Calculated properties

Ti$_{2}$WSe$_{6}$ (space group C2/m)
functional: rev-vdW-DF2
volume: 21.5 Å³/atom

Sc$_{2}$Se$_{3}$ (space group Immm)
functional: AM05
volume: 32.3 Å³/atom

AgAl (space group P2$_{1}$3)
functional: r²SCAN-L
volume: 16.8 Å³/atom
experiment: AgAl (R-3m): volume 17.18 Å³/atom (diffraction)

YbNi$_{2}$Ge$_{2}$ (space group I4/mmm)
functional: DFT (PBEsol)
volume: 15.6 Å³/atom

fluorite-type PtSn$_{2}$ (space group Fm-3m), -1.5% biaxial strain in the (111) plane
functional: hybrid DFT (HSE06)
volume: 22.2 Å³/atom
experiment: unstrained PtSn2 (Fm-3m): volume 22.25 Å³/atom (diffraction)

UNi4Al (space group F-43m), +3% biaxial strain in the (001) plane
functional: r²SCAN+rVV10
volume: 13.4 Å³/atom

MgNiSn2O6 (space group R3), spins ferromagnetic
functional: r²SCAN50
volume: 10.8 Å³/atom

Sc$_{6}$Ru$_{3}$Pt$_{2}$ (space group Immm)
functional: PET-OMat-S (machine-learned potential)
volume: 18.3 Å³/atom